First-principles data

HSE12s run on rhombohedral elemental phosphorus finished: calculated band gap = 0.00 eV; vs experiment: P (black phosphorus (orthorhombic), Cmce): band gap = 0.33 eV (4.4 K, scanning tunneling spectroscopy)
DFT (r2SCAN) run on UFe₄C₄ (I4/m) finished: calculated band gap = 0.00 eV
WC run on HfRuRhIn (P-43m) finished: calculated band gap = 0.00 eV
hybrid DFT (HSE06) run on CuPS₃ (P1) finished: calculated band gap = 1.46 eV; vs experiment: CuPS3 (P42/mnm): band gap = 2.2 eV (298 K, UV-vis diffuse reflectance)
TPSS run on In₃BN₂P₂ (P3m1), -3.6% biaxial strain in the (0001) plane, other dimensions held finished: calculated band gap = 0.00 eV
HLE17 run on indium trichloride (InCl₃), two-dimensional crystal finished: calculated band gap = 4.45 eV
hybrid DFT (HSE06) run on Nb₃W₃Mo₂ (Cmm2), +3% uniaxial strain along [100] finished: calculated band gap = 0.00 eV
DFT-PBEsol run on Ti₄C₃Sn (R-3m) finished: calculated band gap = 0.00 eV